Simulation summary

LDA gives orthorhombic B3Sb2As (space group Imm2, no. 44) (biaxial ε∥ = +0.75%, (001) plane) a V/N of 16.2 Å³ per atom. PBE predicts that Li2BiNbO6 (space group R-3) (at 4 GPa) has a V/N of 11.2 Å³ per atom. MACE-MPA-0 (machine-learned potential) predicts that tetragonal Pt3Fe (space group P4/mmm, no. 123) (biaxial ε∥ = +3.6%, (001) plane) has a V/N of 15.4 Å³ per atom. When unstrained Pt3Fe (Pm-3m) is measured, the volume is 14.42 Å³/atom (diffraction). rVV10 gives trigonal GeBi2Sb2Se7 (space group P3m1, no. 156) (biaxial ε∥ = -1%, (0001) plane) a V/N of 27.9 Å³ per atom.